Computed values

Task: estimate the r2SCAN+rVV10 result for the (111) surface plane of monoclinic Sr2Mg2Sb3 [C2/m].
Answer: surface formation energy 0.63 J/m^2

Task: estimate the DFT (r2SCAN) result for monoclinic VMn5Al2Si10 [P2].
Answer: shear modulus G 130 GPa and Young's modulus 307 GPa

Task: estimate the Boltzmann transport with scattering in proportion to the density of states (r2SCAN's bands fitted to HSE06's, with spin-orbit coupling) result for CaCdO2 [Fd-3m] (temperature: 600, bands: hse06, doping: 21).
Answer: p-type Seebeck coefficient S (p = 10²¹ cm⁻³, T = 600 K, τ⁻¹ ∝ DOS) 187 μV K⁻¹

Task: estimate the DFT (r2SCAN) result for cubic Ca4MgIr [F-43m].
Answer: hyperbolic bandwidth 0.00 eV, CIELAB chroma 1, CIELAB L* 80, a* 1, colour coordinate b* 1 and minimum ħω_p over polarizations 2.09 eV

Q: What does the Bethe-Salpeter equation (on r2SCAN's bands) give for double perovskite neodymium magnesium titanate?
A: The Eb^BSE (lowest singlet exciton) is 1.042 eV, the exciton singlet–triplet splitting is 151.2 meV, the polarization-maximized oscillator strength of the lowest bright excitonic transition is 1.4 per nm³, the total oscillator strength of the lowest bright exciton is 0.46 per nm³, the energy spacing from the lowest singlet exciton (S1) to the first nondark one is 39 meV and the energy offset ΔE of the lowest optically bright exciton from the lowest singlet state is 101 meV.

Experimentally, LiBO2 (P21/c) has an optical gap of 7.56 eV (vacuum-UV transmission cutoff).
Task: estimate the DFT (r2SCAN) result for LiBO2 [Pnma].
Answer: calculated band-gap energy 5.82 eV

Q: What does r2SCAN+U give for monoclinic Be4Al7CrO16 [Pm]?
A: The ΔEf is -3.22 eV atom⁻¹.

Q: What does Boltzmann equation in PET-MAD, on a structure that the potential relaxed and DFT didn't give for HgIn2SiAs4 [I-42m] (temperature: 300, grain: 50)?
A: The isotropic average of the lattice thermal conductivity κl at 300 K from MLP-based BTE calculations is 5.82 W/m-K, the κL along the highest-κL direction (BTE, MLIP, 300 K) is 6.08 W/m-K, the LTC in the most thermally resistive direction at 300 K from the phonon Boltzmann equation with MLIP force constants is 5.30 W/m-K, the ratio of κL along the most conductive direction to that along the least conductive at 300 K (Boltzmann transport, ML interatomic potential) is 1.15, the isotropic average of κl at 300 K in the absence of isotopic disorder (MLFF-based Boltzmann transport calculation) is 5.84 W/m-K and the mean relative phonon linewidth at 300 K (BTE, machine-learning potential) is 1.26 %.